{"compound": "TiSnSe4", "space_group": "P2/m", "system": "sheet, 2 layers", "method": "LDA", "work function [eV]": 6.0}
{"compound": "(0001)-oriented hexagonal Mn3Ir surface", "space_group": "P6_3/mmc", "system": "8.1 Å film", "method": "PBE", "remark": "doubtful", "work function [eV]": 5.0}
{"compound": "(100)-oriented orthorhombic TiIrO4 surface", "space_group": "Cmmm", "system": "9.6 Å film", "method": "PBE", "work function [eV]": 6.0}
{"compound": "(11-20)-oriented trigonal InGaNSb surface", "space_group": "P3m1", "system": "5.8 Å film", "method": "PBE", "work function [eV]": 4.5}
{"compound": "TiVO4", "space_group": "Cmmm", "system": "(100) surface, 13.0 Å film", "method": "PBE", "work function [eV]": 5.7}
{"compound": "CrMnAs2", "system": "(010) surface slab, about 12 Å thick (on the ordered crystal's own axes), with Mo for the outermost Cr", "method": "PBEsol", "work function [eV]": 3.6}
{"compound": "(11-20)-oriented hexagonal WP surface", "space_group": "P-6m2", "system": "6.4 Å film", "method": "PBEsol", "work function [eV]": 4.7}
{"compound": "(110)-oriented cubic MoRuSi surface", "space_group": "F-43m", "system": "6.1 Å film", "method": "r2SCAN", "work function [eV]": 4.3}
{"compound": "(110)-oriented rock-salt InSe surface", "space_group": "Fm-3m", "system": "8.4 Å film", "method": "PBE", "work function [eV]": 4.3, "experimental value": "InSe (R3m): work function 4.5 eV ((001) face, XPS secondary-electron cutoff)"}
{"compound": "(100)-oriented eta2-AlCu surface", "system": "6.0 Å film", "method": "r2SCAN", "work function [eV]": 4.2}
{"compound": "ScVGe2Si2", "space_group": "Amm2", "system": "(010) surface, 7.3 Å film", "method": "PBE", "work function [eV]": 4.2}
{"compound": "nisbite (NiSb2)", "system": "(001) facet, 7.8 Å film", "method": "LDA", "work function [eV]": 4.7}